Computed values

## Ru3PtNi2 (space group No. 65)
DFT-PBEsol results
DOS within ~0.2 eV of E_F: 1.634 states/eV per atom

## Ba2SnTe3 (space group No. 15), +1.5% biaxial strain in the (001) plane, other dimensions held
DFT-PBEsol results
calculated minimum vertical band gap: 1.733 eV

## USn (space group P4/mmm)
DFT-PBEsol results
DOS within ~0.2 eV of E_F: 2.072 states/eV per atom
avg. Fermi velocity v_F: 1.777 10⁵ m/s
spin polarisation of the electronic states near the Fermi level: 50.69 %
G_VRH: 29.71 GPa
Hill-averaged Young's modulus: 78.36 GPa
second-order elastic constant C11: 104.8 GPa

## Lu3CuO6 (space group No. 2), +3% uniaxial strain along [010], other dimensions held
DFT-PBEsol results
effective mass of electrons: 1.83 m_e

## Co7Al (space group Fm-3m)
DFT (r2SCAN) results
volumetric mass density: 8.216 g/cc
mean NN distance: 2.504 Å
a-axis length: 7.083 Å
⟨d⟩ from the Co site to its 12 NNs: 2.504 Å

## C6H9N5Pd (space group No. 2), at 8 GPa
TASK results
remark: doubtful
orientationally averaged effective hole mass (harmonic average): 1.985 m_e

## Ta8N (space group P42/mnm)
DFT-PBEsol results
atomic volume: 16.3 Å³ per atom

## Hf2ZrSiC4 (space group No. 156), P3m1 order with 20% unlike pairs
rSCAN results
calculated electronic band gap: 1.34 eV

## MgZn5Se6 (space group No. 155)
DFT-PBEsol results
E_f: -0.61 eV atom⁻¹

## Co2PdFe4 (space group No. 107), -1.6% biaxial strain in the (110) plane
hybrid DFT (HSE06) results
calculated electronic band gap: 0.00 eV

## Cs2FeF6 (space group No. 164), spins ferromagnetic
AM05 results
DOS within ~0.4 eV of E_F: 0.374 states/eV per atom
spin polarisation of the electronic states near the Fermi level: 65.64 %
maximum site-projected spin moment: 3.081 Bohr magnetons

## PtIn4 (space group No. 229)
optB86b-vdW results
remark: doubtful
DOS within ~0.2 eV of E_F: 0.571 states/eV per atom

## ordered In0.5Al0.5S0.25Te0.75 (space group No. 156), +2% biaxial strain in the (0001) plane, other dimensions held
HSE06+D3 results
effective mass of electrons: 0.22 m_e

## In4N3P (space group Cm)
PET-MAD-S 1.6 (machine-learned potential) results
ΔE relative to the Pm configuration: -4.699 meV per atom

## B1 lanthanum bismuthide
DFT-PBEsol results
volumetric mass density: 8.197 g/cc
mean NN distance: 3.278 Å
a-axis length: 6.557 Å
⟨d⟩ from the La site to its 6 NNs: 3.278 Å
expt.: a = 6.61 Å (B1 (rock salt))

## Ti5In2Sn (space group No. 139)
DFT (r2SCAN) results
E_f: -0.30 eV atom⁻¹

## ordered GeS0.25Se0.75 (space group No. 6), +1% uniaxial strain along [010]
r2SCAN+rVV10 results
calculated electronic band gap: 1.17 eV
expt.: GeS0.25Se0.75 (alloy, Pnma): band gap 1.27 eV (nanostructure, diffuse reflectance)

## ordered In0.625Ga0.375As (space group No. 25), Pmm2 order with 54% unlike pairs
DFT (r2SCAN) results
E_f: -0.39 eV atom⁻¹

## Pd3ZnO6 (space group No. 65), -1.5% uniaxial strain along [010]
DFT-PBEsol results
energy at which optical absorption first reaches 10 per micrometre: 1.324 eV
reflectivity R(λ = 589 nm): 47.38 %
real part of the complex refractive index at 589 nm: 3.783
k at 589 nm: 2.425
real part of the complex refractive index at 193 nm: 1.414
k at 193 nm: 1.635

## Ca4ZnCu5Sn2 (space group No. 38)
PET-OMAD-S (machine-learned potential) results
atomic volume: 18.8 Å³ per atom

## Ca2PbI6 (space group No. 162)
vdW-DF3-opt2 results
bulk modulus K: 14 GPa

## manganese monogermanide (MnGe) (space group No. 221)
PET-OMat-S (machine-learned potential) results
remark: doubtful: the cell is unstable against strain in DFT
bulk modulus K: 168 GPa
expt.: MnGe (cubic B20, P213): bulk modulus 106 GPa (powder, neutron diffraction under pressure)

## H3CdSCl3 (space group No. 6)
HSE06+D3(BJ) results
calculated minimum vertical band gap: 3.704 eV

## hexagonal uranium disilicide, +3% biaxial strain in the (10-10) plane, other dimensions held
DFT-PBEsol results
lowest Γ-point phonon frequency excluding acoustic modes (imaginary reported as negative): 161.0 cm⁻¹